Simulation summary

With GGA-PBE, we obtain for the trigonal Al3P2As (11-20) surface (P3m1, #156) (film thickness 5.9 Å) an E_vac − E_VBM of 5.48 eV.
With r²SCAN, we obtain for tetragonal ordered HgTe0.5S0.5 (P-4m2, #115) a V/N of 30.6 A^3/atom.
With GGA-PBE, we obtain for orthorhombic-I HfO2 (remark: doubtful: it includes the strain energy of another functional's geometry) an E_f of -3.55 eV/atom. In the lab, HfO2 (phase not stated) shows a formation enthalpy of -271 kcal/mol (298 K).
With GGA-PBEsol, we obtain for a neutral vacant Sc site (site 3 of 4) in orthorhombic ordered Sc0.625Al0.375N (Cmm2, #35) (cell size N_atoms = 32) an average outward movement of the atoms coordinating the defect site of 0.083 angstrom and a maximum atomic displacement in the host lattice of 0.123 angstrom.
With MACE-MPA-0 (machine-learned potential), we obtain for orthorhombic In2GaPAs2 (Imm2, #44) a V/N of 26.6 A^3/atom.
Calculations on a 2D slab of monoclinic BiSbSe2Te (P2/m, #10) (2L) with HSE06@PBE yield a computed Eg of 0.90 eV. In experiments on bulk BiSbSe2Te (tetradymite solid solution, R-3m), the band gap is 0.3 eV (77 K, scanning tunneling spectroscopy).
With PW91, we obtain for a substitutional H impurity at the O site in modified-fluorite RuO2 (1 in every 16 substituted) (remark: doubtful: the average over energy may be far from the value at the Fermi level itself, and can even change the other way) an electronic density of states near the Fermi level (within about 0.4 eV) of 0.513 states/eV per atom.
With GFN1-xTB (tight binding), we obtain for SnGe2Si21 (Cmm2) an aggregate compressional wave velocity VP of 6.925 km/s, a vt (polycrystal) of 3.578 km/s and an elastic Debye temperature θD of 415.5 K.
Calculations on a neutral Mg vacancy in Na2MgSn (P63/mmc) (under +1.5% of biaxial strain in the (0001) plane, 32-atom cell, from the pure elements) with TPSS (remark: doubtful: it includes the strain energy of another functional's geometry) yield an E_f of 0.97 eV.
With SCAN, we obtain for Ge2SSe (Pmc21) (remark: doubtful: it includes the strain energy of another functional's geometry) an E_f of -0.22 eV/atom.
With r²SCAN, we obtain for hexagonal Nb4C2PS (P-6m2, #187) (+2.4% biaxial strain in the (0001) plane) an electronic density of states near the Fermi level (within about 0.4 eV) of 0.373 states/eV per atom.
With GGA-PBEsol, we obtain for a substitutional Pt impurity at the Co site (next to 12 Co) in tetragonal FeCo3 (P4/mmm, #123) (1 in every 24 substituted) an electronic density of states near the Fermi level (within about 0.4 eV) of 1.196 states/eV per atom, a spin polarisation in the vicinity of the Fermi level of -39.93 %, a net spin magnetic moment per cell of 56.74 μ_B and a largest single-site spin moment (m_max) of 2.492 μ_B.